RhAl3(111) slab [Pm-3m], 4.4 Å thick layer by PBEsol → work function 4.74 eV
TaNiSi2(100) slab [Pmn21], 4.1 Å thick layer by PBE → work function 4.37 eV
BaRh2AsP(100) slab [I4mm], 7.9 Å thick layer by PBEsol → work function 3.85 eV
omega-phase Zr(0001) slab, 8.3 Å thick layer by AM05 → work function 2.59 eV; vs observed: Zr (P63/mmc): work function = 4.05 eV (photoelectric measurement)
RuIr(11-20) slab [P-6m2], 8.1 Å thick layer by PBEsol → work function 4.87 eV
C54 TiSi2 [Fddd], (001) surface, 10.6 Å film by PBE → work function 3.72 eV; vs observed: TiSi2 (Fddd): work function = 4 eV
CoNi2Si6(100) slab [Immm], 7.6 Å thick layer by vdW-DF-C09 → work function 4.91 eV
BaTl2(10-11) slab [P63/mmc], 8.0 Å thick layer by PBEsol → work function 3.19 eV
CrB-type NbB(001) slab, 7.9 Å thick layer by vdW-DF-C09 → work function 3.40 eV; vs observed: NbB (Cmcm): work function = 3.61 eV (298 K)
B2 NiMn [Pm-3m], (110) surface, 8.1 Å film by PBEsol → work function 4.73 eV
TiW(010) slab [Cmmm], 6.8 Å thick layer by optB88-vdW → work function 4.84 eV
LaRu2P2(100) slab [I4/mmm], 8.1 Å thick layer by r²SCAN → work function 4.14 eV
GeBiSbTe4 [R3m], sheet, 2 layers by rev-vdW-DF2 (remark: doubtful) → work function 5.37 eV
Ag4Al(10-11) slab [R-3m], 7.5 Å thick layer by PBEsol → work function 4.30 eV
ZrHfN2(110) slab [P4/mmm], 9.0 Å thick layer by BLYP → work function 2.25 eV
Ti2Ag [I4/mmm], (001) surface, 5.9 Å film by PBE+rVV10L → work function 4.24 eV